DFT results

| Compound | Symmetry | Case | measured | Functional | Remark | Result |
|---|---|---|---|---|---|---|
| MgZn4Te5 | I-4m2 | - | - | DSH | - | computed largest energy gap near the Fermi level 2.768 eV; computed E_LUMO − E_HOMO 2.768 eV |
| LiInPb2O6 | R3, rhombohedral | neutral Pb vacancy (VPb) (site 2 of 2), periodic cell with 30 atoms | - | HSE06 | - | computed largest energy gap near the Fermi level 0.232 eV; computed E_LUMO − E_HOMO 0.000 eV; total spin magnetic moment of the cell 4 Bohr magnetons; highest spin magnetic moment among all atomic sites 0.751 Bohr magnetons |
| Si3C | R3 | neutral Si vacancy (site 1 of 5), 48-atom cell | - | HSE06 | doubtful: a label or description may not fit the structure that was computed | computed largest energy gap near the Fermi level 0.761 eV; computed E_LUMO − E_HOMO 0.000 eV |
| CsHf2Br9 | P2/c | Te substituting for Br (site 2 of 5), 1 in 36 | - | HSE06 | - | computed largest energy gap near the Fermi level 1.457 eV; computed E_LUMO − E_HOMO 1.457 eV; total spin magnetic moment of the cell 1 Bohr magnetons; highest spin magnetic moment among all atomic sites 0.548 Bohr magnetons |
| Bi2Si3O9 | P6_3/m, hexagonal | Mn substituting for Si (MnSi), 1-in-6 replacement | - | HISS | - | computed largest energy gap near the Fermi level 3.479 eV; computed E_LUMO − E_HOMO 3.479 eV; total spin magnetic moment of the cell 3 Bohr magnetons; highest spin magnetic moment among all atomic sites 2.488 Bohr magnetons |
| HgZn5S3Se3 | Pmm2, orthorhombic | Cl substituting for S (ClS) (site 2 of 3), 1-in-6 replacement | - | LDA | - | computed largest energy gap near the Fermi level 0.433 eV; computed E_LUMO − E_HOMO 0.000 eV |
| Zn3Ga2Si3N8 | Cmm2, orthorhombic | neutral Zn on the Ga site (ZnGa) (next to 2 N), periodic cell with 32 atoms | - | B1WC | doubtful | computed largest energy gap near the Fermi level 0.804 eV; total spin magnetic moment of the cell 0.500 Bohr magnetons; highest spin magnetic moment among all atomic sites 0.179 Bohr magnetons |
| Ag2HgGeS2Se2 | C2 | - | - | HSE06 | - | computed largest energy gap near the Fermi level 0.951 eV; computed E_LUMO − E_HOMO 0.951 eV |
| CdB2GeO6 | R-3, rhombohedral | - | - | DD-r2SCANH | - | computed largest energy gap near the Fermi level 7.049 eV; computed E_LUMO − E_HOMO 7.049 eV |
| In3Ga2AlN6 | P2, monoclinic | - | - | M06-2X | - | computed largest energy gap near the Fermi level 5.038 eV; computed E_LUMO − E_HOMO 5.038 eV |
| wurtzite-derived Zn2PN3 | - | As substituting for P (AsP), 1-in-6 replacement | undoped Zn2PN3 (Cmc21): band gap = 3.7 eV (powder, diffuse reflectance) | GW (G₀W₀@r2SCAN) | - | computed largest energy gap near the Fermi level 4.065 eV; computed E_LUMO − E_HOMO 4.065 eV |
| Na5HCl4 | I4/mmm | neutral Na vacancy (next to 2 Cl and 4 H), 30-atom cell | - | PBE0 | doubtful | computed largest energy gap near the Fermi level 3.485 eV |